Formula; Symmetry; System; Functional; Remark; Result; experimental value
LiTaI6; C2/m; -; r2SCAN+D3(BJ); -; average volume per atom 36 Å³ per atom; -
AgAlSe₂; P4̄m2; (001) in-plane biaxial strain of -1.5%; DFT-HSE06; -; average volume per atom 24 Å³ per atom; unstrained AgAlSe2 (I-42d): volume 23.83 Å³/atom (diffraction)
RuF₂I₂; Cmmm; -; DFT-HSE06; -; magnetic moment per atom 0.0 μ_B/atom; -
Au₇Ni₂; P3̄1m; -; EAM (force field); -; lowest zone-centre optic mode frequency (negative when imaginary) 44.51 1/cm; -
SrZrSb; I4/mmm; (001) in-plane biaxial strain of +1.2%; TM; -; "D(E) averaged from about 0.2 eV below to about 0.2 eV above E_F 1.022 states/eV per atom; strain energy E_s 2.583 meV atom⁻¹; avg. in-plane stress (+ = tension) 1.177 GPa"; -
V₂SnO₆; P3̄1m; AFM, alternating (0001) planes; TM; -; theoretical VBM–CBM gap 0.0 eV; -
SnGe; Amm2; ε_[100] = -1%, uniaxial; DFT (LDA); doubtful; strain energy E_s 0.785 meV atom⁻¹; -
Co3Ga2SnGe; C2/c; no spin; BEEF-vdW; -; D(E) averaged from about 0.4 eV below to about 0.4 eV above E_F 0.630 states/eV per atom; -
Nb₂Si₃C₅; I4̄m2; -3.6% biaxial strain parallel to (001), zero out-of-plane strain; DFT-r2SCAN; -; "mean distance to the closest neighbouring atom 1.903 Å; shortest C–X distance (X in the first shell) 1.851 Å; maximum distance from C to its first-shell neighbors 2.061 Å"; -
SnS2; -; sheet, +2.4% biaxial strain in its plane; DFT (LDA); -; average electron effective mass 0.37 m_0; -
Ca₃V₂O₈; C2/m; -; DFT-HSE06; -; theoretical VBM–CBM gap 5.1 eV; Ca3V2O8 (R3c): optical gap 3.5 eV (fundamental absorption boundary, optical absorption)
Hf₂Pt₃; Cmcm; -; PET-MAD-S 1.6 (machine-learned potential); -; heat of formation -1.2 eV per atom; -
Sr2CuGa; R3m; -; DFT-HSE06; -; "D(E) averaged from about 0.2 eV below to about 0.2 eV above E_F 0.589 states/eV per atom; mean carrier speed at the Fermi energy 4.223 10⁵ m/s"; -
C₂H₉N₄O₄Bi; Cc; -; r2SCAN+rVV10; -; heat of formation -0.6 eV per atom; -
Ba₅BiSbO₂; Cm; -; PBE0; -; theoretical VBM–CBM gap 2.2 eV; -
Ge₃Te₄; R3̄m; pressure: 3 GPa; r2SCAN+rVV10; -; ΔV/V -6.356 %; -